{"compound": "diamond cubic Si", "system": "8 GPa", "method": "PBE0@PBE", "calculated band gap [eV]": 1.61, "measured": "Si (diamond structure, Fd-3m) at ambient pressure: band gap 1.1 eV (0 K)"}
{"compound": "BN", "space_group": "F-43m", "system": "-1.2% uniaxial strain along [110]", "method": "DFT-LDA", "calculated band gap [eV]": 4.32, "measured": "unstrained BN (zincblende, F-43m): band gap 6.4 eV (300 K)"}
{"compound": "zinc blende AlSb", "method": "PBE0", "calculated band gap [eV]": 2.54, "measured": "band gap 1.6 eV (zincblende, 0 K)"}
{"compound": "zinc blende ZnS", "system": "12 GPa", "method": "GW (G₀W₀@PBEsol)", "calculated band gap [eV]": 3.90, "measured": "ZnS (β, F-43m) at ambient pressure: band gap 3.6 eV (0 K)"}
{"compound": "PbS", "space_group": "P6₃/mmc", "method": "r2SCANh", "calculated band gap [eV]": 0.42, "measured": "PbS (NaCl type, Fm-3m): band gap 0.42 eV (300 K, direct)"}
{"compound": "TiNbMoAl₅", "space_group": "P4/mmm", "method": "GGA-PBE", "calculated band gap [eV]": 0.00}
{"compound": "rutile ZnF₂", "system": "3 GPa", "method": "HSE06@PBE", "calculated band gap [eV]": 6.14, "measured": "ZnF2 (P42/mnm) at ambient pressure: band gap 7.0 eV"}
{"compound": "B4 ZnO", "system": "(0001) biaxial strain, ε = +1%", "method": "HSE06@PBE", "calculated band gap [eV]": 2.58, "measured": "unstrained ZnO (P63mc): band gap 3.35 eV (300 K)"}
{"compound": "ZrAl", "space_group": "P4/mmm", "method": "GGA-PBEsol", "calculated band gap [eV]": 0.00, "measured": "ZrAl (Cmcm): band gap 0 eV (metallic, no gap)"}
{"compound": "rhombohedral AlF₃", "method": "HSE06@PBE", "calculated band gap [eV]": 10.28, "measured": "band gap 11.0 eV (approximate value)"}
{"compound": "BaGaSiH", "space_group": "Cm", "method": "HSE06@PBE", "calculated band gap [eV]": 0.88}
{"compound": "Ga₂AlSbAs₂", "space_group": "I4̄m2", "method": "rSCAN", "calculated band gap [eV]": 0.72}
{"compound": "rock-salt CaTe", "space_group": "Fm-3m", "method": "PBE0", "calculated band gap [eV]": 2.95, "measured": "optical gap 4.1 eV"}
{"compound": "sphalerite ZnSe", "system": "+1% axial strain in the [111] direction", "method": "GGA-PBE", "calculated band gap [eV]": 1.19, "measured": "unstrained ZnSe (F-43m): band gap 2.58 eV (298 K, direct)"}
{"compound": "AlB2-type ScB₂", "system": "20 GPa", "method": "DFT-LDA", "calculated band gap [eV]": 0.00, "measured": "ScB2 (P6/mmm) at ambient pressure: band gap 0 eV (a metal, no gap)"}
{"compound": "ScAuO2", "space_group": "P63/mmc", "method": "GW (G₀W₀@PBEsol)", "calculated band gap [eV]": 2.84}
{"compound": "Ca₂ZnN₂", "space_group": "I4/mmm", "system": "(001) biaxial strain, ε = +1.6%", "method": "HSE06@PBE", "calculated band gap [eV]": 1.90, "measured": "Ca2ZnN2 (I4/mmm): optical gap 1.6 eV (roughly, an indirect gap, at 300 K, by diffuse reflectance, on a polycrystal)"}
{"compound": "PtTe", "space_group": "P6̄m2", "system": "lattice parameters set to ZrTe values", "method": "PBE+SOC", "calculated band gap [eV]": 0.00, "measured": "unstrained PtTe (R-3m): band gap 0 eV (a metal, no gap)"}
{"compound": "rock-salt BaS", "space_group": "Fm-3m", "system": "+1% biaxial strain in the (001) plane", "method": "GW (G₀W₀@PBE)", "calculated band gap [eV]": 3.55, "measured": "unstrained BaS (Fm-3m): band gap 4.0 eV"}
{"compound": "TaHfC₂", "space_group": "P3̄m1", "method": "GGA-PBEsol", "calculated band gap [eV]": 0.00}
{"compound": "AlBP₂", "space_group": "P4̄m2", "system": "10 GPa", "method": "HSEsol", "calculated band gap [eV]": 0.94}
{"compound": "SrZn₂As₂", "space_group": "P3̄m1", "method": "HSE06@PBE", "calculated band gap [eV]": 1.09}
{"compound": "c-BP", "method": "WC", "calculated band gap [eV]": 1.15, "measured": "band gap 2.0 eV (300 K)"}
{"compound": "NaNCO", "space_group": "R3m", "method": "GLLB-SC", "calculated band gap [eV]": 8.24}
{"compound": "MgHgS2", "space_group": "P-4m2", "system": "on the lattice of CdHgS2", "method": "GGA-PBEsol", "calculated band gap [eV]": 0.95}
{"compound": "AgNCO", "space_group": "R3m", "method": "PBE0@PBE", "calculated band gap [eV]": 4.19}
{"compound": "NbRuNiAl", "space_group": "P4mm", "method": "AM05", "calculated band gap [eV]": 0.00}
{"compound": "2H-SnS2", "space_group": "P-3m1", "system": "-2.25% uniaxial strain along [1-100]", "method": "GW (G₀W₀@PBE)", "remark": "doubtful: the step to a band edge, which was taken from another method's bands, may not hold here", "calculated band gap [eV]": 1.89, "measured": "SnS2 (P-3m1): band gap 2.1 eV (n-type)"}
{"compound": "SnO₂", "space_group": "I4̄2d", "method": "r2SCAN meta-GGA", "calculated band gap [eV]": 2.94, "measured": "SnO2 (phase not stated): band gap 3.6 eV (macroscopic bulk)"}
{"compound": "ordered Cd₀.₅Zn₀.₅S", "space_group": "P4̄m2", "method": "PBEsol0", "calculated band gap [eV]": 3.20}
{"compound": "YScIn₂N₄", "space_group": "R3m", "method": "HSE06 hybrid DFT", "calculated band gap [eV]": 2.19}
{"compound": "LaNi₂Ge₂", "space_group": "I4/mmm", "method": "GGA-PBE", "calculated band gap [eV]": 0.00, "measured": "band gap 0 eV (a metal, no gap)"}